Computed values

BiNiO6Re (space group #4); r2SCAN; largest atomic moment: 1.61 μB; magnetisation: 0.00 T; lead of parallel spins over the best other order: -14 meV per magnetic atom
CoLiPd2 (space group #225); r2SCAN; largest atomic moment: 2.25 μB; magnetisation: 0.00 T; size of the spin polarisation at Fermi level: 0.0 %; lead of parallel spins over the best other order: -146 meV per magnetic atom
Co2B (space group Fddd); r2SCAN; largest atomic moment: 1.47 μB; magnetisation: 1.24 T; size of the spin polarisation at Fermi level: 59 %; lead of parallel spins over the best other order: 61 meV per magnetic atom [experimental value: Co2B (I4/mcm): ordered moment = 0.764 μB (for Co, saturation magnetization), net moment = 0.54 μB/atom (at a low temperature, by magnetometry, on a single crystal)]
BaGd2O4 (space group Pnma); HSE06; largest atomic moment: 6.87 μB; magnetisation: 0.00 T; lead of parallel spins over the best other order: -2 meV per magnetic atom
LaMnGa (space group Amm2); PBE; largest atomic moment: 3.56 μB; magnetisation: 0.14 T; size of the spin polarisation at Fermi level: 13 %; lead of parallel spins over the best other order: -113 meV per magnetic atom
CoF6W (space group #148); r2SCAN+U; largest atomic moment: 2.64 μB; lead of parallel spins over the best other order: -29 meV per magnetic atom
LiSr2H4 (space group I4/mmm); r2SCAN; largest atomic moment: 0.09 μB; magnetisation: 0.12 T; size of the spin polarisation at Fermi level: 92 %; lead of parallel spins over the best other order: 47 meV per magnetic atom
Mn3Sb2Te2 (space group #12); PBE; largest atomic moment: 3.33 μB; magnetisation: 0.00 T; size of the spin polarisation at Fermi level: 0.0 %; lead of parallel spins over the best other order: -12 meV per magnetic atom
Rb3NiO2(O2)2 (space group P-1); r2SCAN+U; largest atomic moment: 0.78 μB; magnetisation: 0.06 T; lead of parallel spins over the best other order: -5 meV per magnetic atom
Fe4K13O17 (space group #2); r2SCAN+U (remark: the magnetic order is undecided); largest atomic moment: 2.32 μB; magnetisation: 0.21 T; lead of parallel spins over the best other order: 1 meV per magnetic atom
CrO6TaTi (space group #8); r2SCAN; largest atomic moment: 2.39 μB; magnetisation: 0.00 T; lead of parallel spins over the best other order: -3 meV per magnetic atom
LiMnNi2O4 (space group #64); r2SCAN+U; largest atomic moment: 3.41 μB; magnetisation: 0.65 T; lead of parallel spins over the best other order: -77 meV per magnetic atom